Simulation summary

With SevenNet-0+D3(BJ) (machine-learned potential), we obtain for Ti2N2O in #36 ((100) biaxial strain, ε = -3%) a mean atomic volume of 14.7 Å³/atom. Calculations on Bi2O2Se in #139 (ε_[001] = -4.5%, uniaxial) with HSE06@PBE yield a calculated direct band gap of 1.958 eV. Calculations on Mn3SnC in Pm-3m with PBE yield a net magnetization of 0.61 μB/atom. Measurements on Mn3SnC (Pm-3m) find a saturation moment per atom of 0.234 μB (cubic antiperovskite, powder, 5 K, SQUID magnetization). Calculations on CdZnSSe in #25 (ε_[010] = +1.2%, uniaxial) with CHGNet 0.3.0 (machine-learned potential) yield a mean atomic volume of 24.8 Å³/atom. With AM05, we obtain for WAl2 in #225 a mean atomic volume of 18.5 Å³/atom. Calculations on fluorite-type MgF2 with SevenNet-0 (machine-learned potential) yield a min. optical phonon freq. at Γ (imag. as negative) of 171.4 cm⁻¹. Calculations on paraelectric CsH2PO4 (ε_[001] = -4.5%, uniaxial) with PBEsol yield a strain energy of 3.046 meV per atom and an applied uniaxial stress (σ > 0 for tension) of -1.658 GPa. With PBEsol, we obtain for L12 Ag3Au in Pm-3m (on the lattice of Ag3In) a Poisson's ratio (Voigt–Reuss–Hill average) of 0.369, a polycrystalline longitudinal elastic wave velocity vl of 3.209 km/s, a polycrystalline shear wave velocity of 1.461 km/s and a Debye temperature derived from elastic moduli of 188.0 K. Calculations on In2CS in #160 ((0001) biaxial strain, ε = +1%) with PET-OMat-S (machine-learned potential) yield a strain energy of 2.036 meV per atom and an average in-plane normal stress (+ tensile, − compressive) of 1.484 GPa. Calculations on TiSiC2 in #186 (ε_[0001] = +3%, uniaxial) with PBE yield a calculated electronic band gap of 1.14 eV. Calculations on GaAl5Sb6 in Pmm2 with PBE0 yield a calculated electronic band gap of 2.21 eV. With r2SCAN, we obtain for PbSe in #194 a density ρ of 6.595 g/cm^3, an average nearest-neighbor distance of 2.988 Å, a lattice parameter a of 5.176 Å, a c of 6.212 Å and a mean distance between the lead site and the 4 closest atoms of 3.018 Å. In the lab, PbSe (clausthalite, Fm-3m) shows a density of 8.1 g/cm³ (288 K). Calculations on HfSiO4 in #51 with HSE06 yield a calculated direct band gap of 5.826 eV. With PW91, we obtain for RhRu2Ag in #156 (cell parameters taken from RhCo2Ag) a density of states within about 0.2 eV of the Fermi energy of 1.032 states/eV per atom and a ⟨vF⟩ of 3.789 10⁵ m/s. Calculations on BaSnS2 in R-3m with r2SCAN yield a conduction-band effective mass of 0.30 m0. Calculations on SrPb in Cmcm (+1% uniaxial strain along [100]) with PBEsol yield a density of states within about 0.2 eV of the Fermi energy of 0.439 states/eV per atom, a ⟨vF⟩ of 4.415 10⁵ m/s, a strain energy of 0.459 meV per atom and an applied uniaxial stress (σ > 0 for tension) of 0.488 GPa.